{"compound": "Mo2GaC", "space_group": "No. 12", "method": "PBEsol", "V/N [Å3/atom]": 13.1}
{"compound": "C10H4F2O2S", "space_group": "No. 62", "system": "under 1.5 GPa pressure", "method": "r2SCAN+rVV10", "orientationally averaged effective hole mass (harmonic average) [mₑ]": 5.865}
{"compound": "HfIn2F8", "space_group": "C2/m", "method": "PBEsol", "remark": "doubtful", "mean nearest-neighbour distance [Å]": 2.026, "β (conventional cell) [degrees]": 90.11}
{"compound": "C4H5N2O3P", "space_group": "P21/c", "method": "r2SCAN+D3(BJ)", "electron effective mass [mₑ]": 2.90}
{"compound": "double perovskite Sr2NiReO6", "method": "PBEsol", "remark": "doubtful", "V/N [Å3/atom]": 12.0, "experiment": "volume = 12.17 Å³/atom (diffraction)"}
{"compound": "indium orthotantalate", "space_group": "No. 63", "system": "-2.4% biaxial strain in (001), no Poisson relaxation", "method": "HSE06", "theoretical electronic band gap [eV]": 4.68}
{"compound": "vanadium(II) oxide", "space_group": "No. 166", "system": "input structure in space group C2/m", "method": "r2SCAN", "DOS near E_F (about ±0.4 eV) [states/eV per atom]": 0.646, "energy relative to the R-3m phase [meV atom⁻¹]": 0.42}
{"compound": "Y2Ir2Co", "space_group": "Immm", "method": "PET-OMat-S (machine-learned potential)", "formation energy from the elements [eV per atom]": -0.61}
{"compound": "WMo2S6", "system": "ultrathin sheet", "method": "WC", "E_vac − E_CBM [eV]": 4.25}
{"compound": "L10 TiIr", "system": "-0.8% uniaxial deformation along [001]", "method": "vdW-DF-cx", "V/N [Å3/atom]": 14.7, "experiment": "unstrained TiIr (P4/mmm): volume = 15.21 Å³/atom (diffraction)"}
{"compound": "TaMo4Se10", "space_group": "No. 1", "method": "GFN1-xTB (tight binding)", "theoretical electronic band gap [eV]": 0.00}
{"compound": "C30H12O4", "space_group": "No. 2", "system": "under 6 GPa pressure", "method": "r2SCAN+rVV10", "orientationally averaged effective hole mass (harmonic average) [mₑ]": 0.993}
{"compound": "HfCr4Ga3", "space_group": "P4/mmm", "method": "PET-OMat-S (machine-learned potential)", "V/N [Å3/atom]": 14.9}
{"compound": "KRbCd2Rh2Cl12", "space_group": "No. 5", "method": "PET-OMat-S (machine-learned potential)", "formation energy from the elements [eV per atom]": -1.29}
{"compound": "YCoZn4", "space_group": "No. 216", "system": "under 10 GPa pressure", "method": "r2SCAN", "electron effective mass [mₑ]": 0.71}
{"compound": "CrB3", "space_group": "No. 166", "system": "in the MoB3 lattice", "method": "r2SCAN", "bulk elastic modulus [GPa]": 140}
{"compound": "MnCo4Pt", "space_group": "No. 10", "method": "TM", "magnetic moment per atom [μ_B/atom]": 1.72}
{"compound": "MoSn3S6Se2", "space_group": "No. 12", "system": "under 1 GPa pressure", "method": "LDA", "DOS near E_F (about ±0.4 eV) [states/eV per atom]": 0.548}
{"compound": "SnPtS2Te2", "space_group": "No. 10", "system": "+2.4% biaxial strain in (001), no Poisson relaxation", "method": "rev-vdW-DF2", "mean nearest-neighbour distance [Å]": 2.568, "min. Pt–1NN distance [Å]": 2.418, "longest Pt–X distance (X = first-shell neighbor) [Å]": 2.726}
{"compound": "elemental uranium", "space_group": "No. 229", "method": "r2SCAN", "remark": "doubtful: the cell is unstable against strain in DFT", "c11 [GPa]": 121.6, "c12 [GPa]": 157.1, "c44 [GPa]": 43.73}
{"compound": "La2Zn2SiGe", "space_group": "No. 187", "method": "PET-OMat-S (machine-learned potential)", "VRH shear modulus G [GPa]": 52.48, "modulus of elasticity (Hill average) [GPa]": 126.8, "c11 [GPa]": 154.3, "c12 [GPa]": 41.10, "c13 [GPa]": 42.78, "c33 [GPa]": 102.1}
{"compound": "C4Cl3CoO4Si", "space_group": "No. 146", "method": "HSE06+D3", "V/N [Å3/atom]": 20.0}
{"compound": "Au6In5", "space_group": "No. 12", "system": "-1.5% uniaxial deformation along [100]", "method": "r2SCAN", "DOS near E_F (about ±0.4 eV) [states/eV per atom]": 0.322, "E(ε) − E(0) [meV atom⁻¹]": 0.903, "axial stress under uniaxial loading (tensile positive) [GPa]": -0.935}
{"compound": "MgHg2Pb2Te5", "space_group": "No. 44", "method": "r2SCAN", "orientationally averaged effective hole mass (harmonic average) [mₑ]": 0.597}